Simulation summary

1. K2N2Ti [P-3m1]: GGA-PBEsol average DOS within approximately ±0.2 eV of the Fermi level 0.443 states/eV per atom, c11 144.4 GPa, c12 41.68 GPa, c13 3.06 GPa, c33 34.07 GPa, c44 -0.08 GPa
2. CaPt3Sc2 [P4/mmm]: r2SCAN meta-GGA average DOS within approximately ±0.2 eV of the Fermi level 0.524 states/eV per atom
3. MgNi3 [I4/mmm]: PBEsol+SOC (remark: doubtful: the average over energy may be far from the value at the Fermi level itself, and can even change the other way) average DOS within approximately ±0.2 eV of the Fermi level 1.236 states/eV per atom
4. CoMoNb6 [Pmmm]: DFT-LDA average DOS within approximately ±0.2 eV of the Fermi level 0.795 states/eV per atom
5. VTaSi [I4/mmm]: GGA-PBEsol average DOS within approximately ±0.2 eV of the Fermi level 0.846 states/eV per atom
6. CrMgRh2 [P4/mmm]: WC average DOS within approximately ±0.2 eV of the Fermi level 0.981 states/eV per atom, average band velocity magnitude at E_F 1.892 10⁵ m/s, spin polarization around the Fermi energy 75.62 %, maximum site-projected spin moment 2.062 μB
7. Ni2Au [P-3m1]: rSCAN average DOS within approximately ±0.2 eV of the Fermi level 1.127 states/eV per atom, average band velocity magnitude at E_F 2.917 10⁵ m/s, spin polarization around the Fermi energy -73.77 %, maximum site-projected spin moment 0.751 μB
8. SiSnTa3 [Cmmm]: DFT-LDA (remark: doubtful) average DOS within approximately ±0.2 eV of the Fermi level 0.572 states/eV per atom
9. bcc Co: r2SCAN meta-GGA average DOS within approximately ±0.2 eV of the Fermi level 0.932 states/eV per atom, average band velocity magnitude at E_F 5.019 10⁵ m/s, spin polarization around the Fermi energy -71.61 %, maximum site-projected spin moment 2.035 μB, relative energy vs. the Pm-3n polymorph -93.79 meV per atom [measured: Co (Im-3m): ordered moment 1.7 μB (film, for Co)]
10. Au4Cd3Zr2 [C2/m]: DFT-LDA average DOS within approximately ±0.2 eV of the Fermi level 0.442 states/eV per atom
11. La4Al2O [I4/mmm], +1.2% shear strain between [110] and [001]: HSE06 hybrid DFT average DOS within approximately ±0.2 eV of the Fermi level 0.512 states/eV per atom, E_strained − E_unstrained 0.239 meV per atom, shear stress σ_s 0.208 GPa
12. FeCoSe3 [Cmc21]: r2SCAN meta-GGA average DOS within approximately ±0.2 eV of the Fermi level 0.363 states/eV per atom
13. dhcp Al, +2.25% (0001) biaxial strain: GGA-PBEsol average DOS within approximately ±0.2 eV of the Fermi level 0.397 states/eV per atom, average band velocity magnitude at E_F 12.89 10⁵ m/s, E_strained − E_unstrained 7.512 meV per atom, direction-averaged in-plane stress σ_ip (positive for tension) 3.068 GPa
14. HfNi2Y [P4/mmm], cell parameters taken from YHfIr2: SOGGA average DOS within approximately ±0.2 eV of the Fermi level 0.703 states/eV per atom, average band velocity magnitude at E_F 3.981 10⁵ m/s
15. Mo4NiTa [P3m1]: vdW-DF2 average DOS within approximately ±0.2 eV of the Fermi level 1.136 states/eV per atom
16. HfPd8 [I4/mmm]: AM05 average DOS within approximately ±0.2 eV of the Fermi level 0.938 states/eV per atom
17. Al5Rh2Ti [Cm], cell parameters taken from TiNi2Al5: AM05 average DOS within approximately ±0.2 eV of the Fermi level 0.532 states/eV per atom
18. YCu2GeP [I4mm], on the lattice of YRu2GeP: HISS (remark: doubtful) average DOS within approximately ±0.2 eV of the Fermi level 0.167 states/eV per atom
19. CuLa2NiSi4 [Amm2], (001)-plane biaxial strain: +2.4%, cell clamped out of plane: r2SCAN meta-GGA average DOS within approximately ±0.2 eV of the Fermi level 0.289 states/eV per atom, E_strained − E_unstrained 14.69 meV per atom, direction-averaged in-plane stress σ_ip (positive for tension) 5.068 GPa
20. GaSbSc2 [Cmcm]: r2SCAN meta-GGA average DOS within approximately ±0.2 eV of the Fermi level 0.425 states/eV per atom, Voigt–Reuss–Hill shear modulus 43.57 GPa, polycrystalline Young's modulus (Hill) 108.5 GPa, polycrystalline Poisson's ratio ν (Hill average) 0.245, longitudinal acoustic velocity (polycrystalline average) 5.021 km/s, polycrystalline transverse sound velocity 2.918 km/s
21. AsSSc3Se [Imm2]: r2SCAN meta-GGA average DOS within approximately ±0.2 eV of the Fermi level 0.452 states/eV per atom
22. CuPdTi4 [P4/mmm], cell parameters taken from Zr4PdCu: GGA-PBEsol average DOS within approximately ±0.2 eV of the Fermi level 0.841 states/eV per atom, Voigt–Reuss–Hill shear modulus 32.20 GPa, polycrystalline Young's modulus (Hill) 77.55 GPa, c11 92.04 GPa, c12 10.20 GPa, c13 33.60 GPa
23. Ag7Cu [P4/mmm]: GGA-PBEsol average DOS within approximately ±0.2 eV of the Fermi level 0.276 states/eV per atom
24. HfSi4TiZr4 [P4/m], +1% (001) biaxial strain: HSE03 average DOS within approximately ±0.2 eV of the Fermi level 0.703 states/eV per atom, E_strained − E_unstrained 3.066 meV per atom, direction-averaged in-plane stress σ_ip (positive for tension) 2.740 GPa